First-principles data

crystal, space group, system, method, remark, volume [Å³/atom], measured
CdZnS2, P-4m2, +1.6% uniaxial strain along [001], GGA-PBEsol, -, 21.9, -
MgIn2SnO6, No. 146, +1% uniaxial strain along [1-100], PET-OMAD-S+D3(BJ) (machine-learned potential), -, 11.8, -
BaGa, No. 74, -, PET-OMat-S (machine-learned potential), doubtful: it relaxed to a cell whose proportions differ from the given one's by over 8%, 32.3, -
SnGeSi4, No. 156, -, LAK, -, 23.5, -
In6NP2As3, No. 156, -, PET-OMAD-S (machine-learned potential), -, 25.0, -
ordered Cd0.5Hg0.5S, No. 115, at 2 GPa, CHGNet 0.3.0 (machine-learned potential), -, 25.7, -
MgLaPdSi2, No. 119, -, mBEEF, -, 19.0, -
Ag4Au2TaNbS8, No. 115, -1% biaxial strain in the (001) plane, r2SCAN+SOC, -, 26.7, -
In2GaP3, I-4m2, -0.75% biaxial strain in the (001) plane, LDA, -, 22.8, -
TiCu4Al3, No. 139, -, GGA-PBEsol, -, 13.1, -
Y3CuAl3Sn2, No. 189, -, MACE-MPA-0 (machine-learned potential), -, 22.1, -
Ta2TiCo9, No. 164, +3% biaxial strain in the (0001) plane, GGA-PBEsol, -, 11.9, -
Nb2Si, No. 140, -, r²SCAN, -, 16.3, -
Y3ZnAlIn, No. 139, -, HSE, -, 24.3, -
face-centered cubic Ag, -, -, WC, -, 16.9, "volume = 17.05 Å³/atom (293 K, diffraction)"
SiSSe, C2/m, -, r2SCAN+D3(BJ), -, 26.1, -
ZnRuAs, No. 129, -, r2SCAN+SOC, -, 15.8, -
Co2NiAl, No. 123, at 12 GPa, r²SCAN, -, 10.6, -
Si6GeC5, No. 157, -, r²SCAN, -, 11.8, -
Ca2Sn3, No. 71, -, HSE, -, 29.8, -
AuSn2, No. 58, -, HSE, -, 25.3, AuSn2 (Pbca): volume = 23.88 Å³/atom (diffraction)
CdI2-type SnSe2, -, -, rVV10, -, 27.1, volume = 25.73 Å³/atom (diffraction)
Pt2AuZn3, No. 123, at 1.5 GPa, AM05, -, 14.3, -
Ba3Sr2CaSi2Cl4, No. 5, -, HSE, -, 33.7, -
WMo2, No. 69, -, TM, -, 15.7, -
TaCr2, No. 227, -2% uniaxial strain along [111], GGA-PBEsol, -, 13.4, unstrained TaCr2 (P63/mmc): volume = 14.11 Å³/atom (diffraction)
Ba3As2, No. 164, -, WC, -, 36.8, -
MnCoAl4, No. 123, -, GGA-PBEsol, -, 12.8, -
LaYMo2N6, Pm, -, r²SCAN, -, 16.1, -
anatase-type ZrO2, No. 141, at 12 GPa, GGA-PBEsol, -, 13.4, ZrO2 (P21/c) at ambient pressure: volume = 11.70 Å³/atom (diffraction)
NbSe2Br2, No. 12, -, rev-vdW-DF2, -, 26.1, "volume = 25.58 Å³/atom (293 K, diffraction)"
InP, No. 187, -, GGA-PBEsol, -, 21.0, InP (F-43m): volume = 25.03 Å³/atom (diffraction)